First-principles data

Formula & Space group & Case & Theory & Average volume per atom [Å^3/atom] & experiment \\
\hline
tin monoxide & Pmn21 & - & optB86b-vdW & 18.6 & SnO (P4/nmm): volume 17.48 Å³/atom (diffraction) \\
V3Co2NiSi3 & P3m1 & uniaxial strain ∥ [1-100]: +1.6% & r2SCAN & 13.4 & - \\
La2Zr2O7 & Fd-3m & - & r2SCAN & 14.4 & volume 14.26 Å³/atom (diffraction) \\
silicon carbide & P3m1 & - & PBEsol & 10.3 & SiC (51-layer polytype, R3m): volume 10.34 Å³/atom (diffraction) \\